{"formula": "As2Ba9Se6", "sg": "Cmcm, orthorhombic", "xc": "HSE", "calculated minimum vertical gap between the valence and conduction bands [eV]": 1.63, "calculated E_gap with SO coupling [eV]": 1.61}
{"formula": "CoN", "sg": "P42/mnm", "case": "(101) surface", "xc": "r²SCAN", "WF [eV]": 4.8}
{"formula": "Ba7BiCu2 (110)", "sg": "Cmc2_1, orthorhombic", "xc": "RPBE", "remark": "relaxed again to a volume 10% larger than its try's", "Ead of H using RPBE [eV]": -0.50, "DFT-RPBE NH adsorption energy [eV]": -0.67, "RPBE adsorption energy of H relative to that of NH [eV]": 0.17}
{"formula": "LiTa3Os4", "sg": "I41/amd", "case": "(101) surface", "xc": "r²SCAN", "surface formation energy [J m⁻²]": 3.0}
{"formula": "N3Pd2Ti4 (0001)", "sg": "P-3m1, trigonal", "case": "slab: large", "xc": "r²SCAN", "E_ads(H) from r2SCAN [eV]": -0.22, "OH adsorption energy using the regularized-restored SCAN (r²SCAN) functional [eV]": 0.34, "difference in adsorption energy (H minus OH) at the r2SCAN level [eV]": -0.56}
{"formula": "Te3SO12", "sg": "P-1", "xc": "r²SCAN+D4", "enthalpy of formation [eV/atom]": -1.0}
{"formula": "RbYSiS4", "sg": "P21", "xc": "r²SCAN", "ρ_calc [g/cm³]": 3.03, "energy above the lowest-energy combination of other phases [meV atom⁻¹]": -41, "cohesive energy per atom [eV/atom]": 4.71, "experiment": "RbYSiS4 (orthorhombic): density = 3.111 g/cm³ (single crystal, calculated from X-ray cell)"}
{"formula": "Si2H2S3", "sg": "Pnma", "xc": "HSE06+D3", "enthalpy of formation [eV/atom]": -0.5}
{"formula": "Ba2F6Pd", "sg": "Cmce, orthorhombic", "xc": "r²SCAN+rVV10", "average volume per atom [A^3/atom]": 16, "experiment": "volume = 18.02 Å³/atom (diffraction)"}
{"formula": "Hg2Pt5Ti (001)", "sg": "I4/mmm, tetragonal", "case": "slab: large", "xc": "learned potential, on a structure that it relaxed and DFT didn't", "machine-learning force field (MLFF) adsorption energy ΔE_ads of H at a geometry relaxed only with the MLFF [eV]": -0.13}
{"formula": "CuGd15O24", "sg": "R-3, rhombohedral", "xc": "r²SCAN", "incompressibility [GPa]": 137}
{"formula": "Ba2F7Tl", "sg": "R-3, rhombohedral", "xc": "r²SCAN", "net spin moment [Bohr magnetons per atom]": 0.0}